Computed values

According to r²SCAN, Zr5BiP2 [I4/mcm] has a density of electronic states at ε_F of 0.48 per eV per atom. According to r2SCAN+U+rVV10, Na2CdMnBr6 [R3] has a formation energy relative to the convex hull of 41 meV/atom and a density ρ of 4.19 g/cm³. According to r²SCAN, Ba3Si23 [Pm-3n] has an average Ba Bader charge of 1.28 e and an average Si Bader charge of -0.17 e. According to r2SCAN+rVV10 shifted to the HSE06 gap, IrAg2TlCl6 [R-3] has an ordinary index n_o at 589 nm (E ⊥ c) of 2.09 and a n (E ∥ c, λ = 589 nm) of 2.10. According to r²SCAN, AgK2F4 [Cmce] has an avg. Bader vol. (K) of 19.9 Å³, an avg. Bader vol. (Ag) of 14.2 Å³ and an avg. Bader vol. (F) of 16.3 Å³. At the r²SCAN level, clinopyroxene ScNaGe2O6 shows a compression modulus of 82 GPa. Experimentally, ScNaGe2O6 (C2/c) has a bulk modulus of 79 GPa (single crystal, single-crystal X-ray diffraction in a diamond-anvil cell). According to r2SCAN+rVV10, GaPbBrCl2 [P2_1/m] has a V_zz at the Br nucleus of -6.19 ×10²¹ V/m², an EFG asymmetry (Br) of 0.10, a size of the Br NMR quadrupolar coupling C_Q of 46.2 MHz and a maximum bromine nuclear quadrupole resonance (NQR) frequency of 23.1 MHz. At the r²SCAN level, InNaK2H6 [Fm-3m] shows an average K Bader charge of 0.82 e, an average Na Bader charge of 0.82 e, an average In Bader charge of 1.21 e and an average H Bader charge of -0.61 e.